DFT results

In experiments on Cs2O (R-3m), the band gap is 2.0 eV.
Q: What does DFT (PBE) give for Cs2O (Pnnm)?
A: The calculated VBM–CBM gap is 0.62 eV.

Task: estimate the HSE06 hybrid DFT result for Ni3Lu4O9 (#12).
Answer: calculated VBM–CBM gap 3.58 eV

Q: What does r2SCAN meta-GGA give for BaFeCuAs2 (P21/c)?
A: The calculated VBM–CBM gap is 0.00 eV.

Q: What does r2SCAN meta-GGA give for Ni3MnH4 (#221)?
A: The calculated VBM–CBM gap is 0.00 eV.

When Ba2InSbSe5 (Cmc21) is measured, the band gap is 1.92 eV (powder).
Q: What does HSE06 hybrid DFT give for Ba2InSbSe5 (Cmc21)?
A: The calculated VBM–CBM gap is 1.48 eV.

Task: estimate the DFT (PBE) result for Al2GaCo (#136).
Answer: calculated VBM–CBM gap 0.00 eV

Q: What does HSEsol give for AlCuPN3 (#20)?
A: The calculated VBM–CBM gap is 2.96 eV.

Task: estimate the HSE06 hybrid DFT result for AuNa5Sb2 (#194).
Answer: calculated VBM–CBM gap 0.66 eV

Q: What does HSEsol give for Hf2BiRbO6 (#99)?
A: The calculated VBM–CBM gap is 4.77 eV.

Q: What does r2SCAN meta-GGA give for K2SbBr6 (#14)?
A: The calculated VBM–CBM gap is 0.00 eV.

Q: What does HSE06 hybrid DFT give for Ir2SrP2 (#154)?
A: The calculated VBM–CBM gap is 0.62 eV.

Task: estimate the r2SCAN+rVV10 result for Tl5Cs2SbF10 (#1).
Answer: calculated VBM–CBM gap 3.47 eV